DFT results

vdW-DF3-opt1 run on K2AgSb (No. 63), ε_[100] = -2.25%, uniaxial finished: theoretical electronic band gap = 1.11 eV
PBEsol run on NaLi3Se2 (No. 115) finished: reciprocal of the direction-averaged inverse hole effective mass = 0.655 m_e, G_VRH = 18.74 GPa, E_Hill = 47.19 GPa, stiffness matrix element C11 = 60.18 GPa, stiffness matrix element C12 = 19.41 GPa
LDA run on Ga2STe2 (No. 44) (remark: doubtful: it includes the strain energy of another functional's geometry) finished: formation energy from the elements = -0.39 eV per atom
M06-SX run on CdLa2VO6 (R-3), on the lattice of MgLa2VO6 finished: theoretical electronic band gap = 3.44 eV
RPA@PBEsol run on VRuNiAu (No. 47) (remark: doubtful: it includes the strain energy of another functional's geometry) finished: formation energy from the elements = -0.06 eV per atom
r2SCAN run on Hf2GaN (R3m), at 5 GPa finished: relative change in volume ΔV/V0 = -2.780 %
AM05 run on KScO2 (No. 194) finished: direction-averaged optical dielectric constant = 3.908, n∞ (orientational average) = 1.977, ne − no = -0.181
PBEsol run on La2SbTe (No. 123) finished: formation energy from the elements = -1.47 eV per atom
optB86b-vdW run on MgY3N (No. 221) finished: atomic volume = 22.7 Å³/atom
LDA run on anhydrite (calcium sulfate), ε_[100] = -1.6%, uniaxial finished: atomic volume = 12.1 Å³/atom [lab value: unstrained CaSO4 (Cmcm): volume 12.73 Å³/atom (diffraction)]
PET-OMAD-S (machine-learned potential) run on Rb2LuGaBr5Cl (No. 1) (remark: doubtful: the cell is unstable against strain in DFT) finished: K0 = 19 GPa
r2SCAN run on Ti3NbAl2 (No. 164) (remark: without LO-TO splitting) finished: highest optical phonon frequency at Γ = 355 1/cm
r²SCANh run on stannite CuZn2InS4 (I-42m), +1.6% uniaxial strain along [110] finished: theoretical lowest direct bandgap = 1.874 eV
PBEsol run on Hf3ZrSn2C2 (P3m1) finished: K0 = 146 GPa
optB86b-vdW run on LaAg2HgSi (I4mm) (remark: doubtful: it includes the strain energy of another functional's geometry) finished: formation energy from the elements = -0.33 eV per atom
r2SCAN run on LaSc2Ga3 (No. 123), biaxially strained by +1.6% in the (001) plane finished: theoretical electronic band gap = 0.00 eV
PBEsol run on FeMn2Pt2Ni4 (No. 71) (remark: not the ground state) finished: formation energy from the elements = -0.10 eV per atom
PBEsol on HSE06 bands + SOC run on Al4P3As (P-4m2), +2% biaxial strain in the (001) plane (remark: doubtful) finished: mean mobility of electrons over crystal directions at 300 K = 560.8 cm²/(V s), out-of-plane component of the electron mobility μn under in-plane strain (300 K) = 269.3 cm²/(V s), μh (strain-plane average, 300 K) = 196.5 cm²/(V s)
PBEsol run on BaCu4As2 (No. 65), at 20 GPa finished: mean density of states in a window of roughly ±0.2 eV centred on EF = 0.323 states/eV per atom
LDA run on SrHfF6 (No. 225), initial space group: Fm-3m (remark: doubtful: it includes the strain energy of another functional's geometry) finished: formation energy from the elements = -4.06 eV per atom
PET-OMAD-S (machine-learned potential) run on InAl2NP2 (No. 119), under +2.25% shear between [100] and [001] finished: energy difference ΔE with respect to the unstrained lattice = 0.657 meV per atom, shear component of the stress tensor = 0.895 GPa
r2SCAN run on Cs2Na2Mg4As3P (I4mm), at 8 GPa (remark: without LO-TO splitting) finished: highest optical phonon frequency at Γ = 398 1/cm
PBEsol run on Ca2Ga2O5 (No. 46) finished: lattice parameter along the a axis = 14.50 Å, b-axis length = 5.576 Å, length of lattice vector c = 5.353 Å, crystal density = 4.598 g/cm^3, average nearest-neighbor distance = 1.971 Å, avg. distance from Ca to its 7 NNs = 2.438 Å
LDA run on Y2NiIn (No. 123) (remark: doubtful) finished: average Fermi velocity = 4.104 10⁵ m/s